{"compound": "K2As2SnS6", "space_group": "No. 147", "system": "-0.75% uniaxial strain along [11-20]", "method": "GGA-PBE", "mean atomic volume [Å³ per atom]": 27.0, "experiment": "unstrained K2As2SnS6 (P-3): volume 25.59 Å³/atom (293 K, diffraction)"}
{"compound": "GaAl2B2N5", "space_group": "Cm", "method": "GGA-PBEsol", "remark": "doubtful", "electron effective mass m* [m₀]": 0.41}
{"compound": "Cd2MgSeTe2", "space_group": "No. 8", "system": "+3% uniaxial strain along [010]", "method": "HSE06@PBE", "calculated VBM–CBM gap [eV]": 1.80}
{"compound": "Pb2Sn2SSe3", "space_group": "No. 6", "system": "at 2 GPa", "method": "PBE0@PBE", "calculated VBM–CBM gap [eV]": 1.47}
{"compound": "Pb2AsTaO6", "space_group": "Pmm2", "method": "HSE", "calculated VBM–CBM gap [eV]": 0.31}
{"compound": "In3BiO6", "space_group": "No. 146", "system": "-1% biaxial strain in the (0001) plane", "method": "GGA-PBEsol", "mh* (harmonic average over directions) [m₀]": 2.221, "E_strain [meV/atom]": 2.465, "avg. in-plane stress (+ = tension) [GPa]": -2.767}
{"compound": "InGaSe2", "space_group": "P-6m2", "system": "+0.8% biaxial strain in the (0001) plane", "method": "r2SCAN+D3(BJ)", "unit cell dimension a [Å]": 3.912, "unit-cell edge length c [Å]": 16.50, "theoretical density [g/cc]": 5.202, "⟨dNN⟩ [Å]": 2.545, "min. Ga–1NN distance [Å]": 2.435, "longest Ga bond length in the first coordination shell [Å]": 2.505}
{"compound": "Sb2Te3", "space_group": "No. 166", "system": "+3% biaxial strain in the (0001) plane", "method": "PET-MAD-S 1.6+D3(BJ) (machine-learned potential)", "E_strain [meV/atom]": 9.842, "avg. in-plane stress (+ = tension) [GPa]": 1.521}
{"compound": "Zr2LaKO6", "space_group": "No. 51", "method": "GGA-PBE", "remark": "doubtful", "electron effective mass m* [m₀]": 0.74}
{"compound": "InScTe3", "space_group": "No. 156", "method": "PBE+D3(BJ)", "E_form [eV/atom]": -0.51}
{"compound": "AuIn4", "space_group": "Ccce", "system": "+2% biaxial strain in the (010) plane, other dimensions held", "method": "vdW-DF2", "calculated VBM–CBM gap [eV]": 0.00}
{"compound": "SnZnO3", "space_group": "No. 161", "system": "+3% biaxial strain in the (0001) plane", "method": "LDA", "electron effective mass m* [m₀]": 0.14}
{"compound": "ScInO3", "space_group": "No. 194", "method": "GGA-PBEsol", "remark": "doubtful", "mh* (harmonic average over directions) [m₀]": 0.668}
{"compound": "MnP-type NiSi", "space_group": "Pnma", "system": "at 10 GPa", "method": "GGA-PBEsol", "longest Si bond length in the first coordination shell [Å]": 2.615, "ΔV/V [%]": -4.839}
{"compound": "GaAlSc2SiO8", "space_group": "No. 8", "system": "+2% biaxial strain in the (010) plane", "method": "r2SCAN+D3(BJ)", "calculated smallest direct gap [eV]": 4.207}
{"compound": "Zr3N2O3", "space_group": "No. 36", "system": "+2% biaxial strain in the (100) plane", "method": "LDA", "calculated smallest direct gap [eV]": 2.872}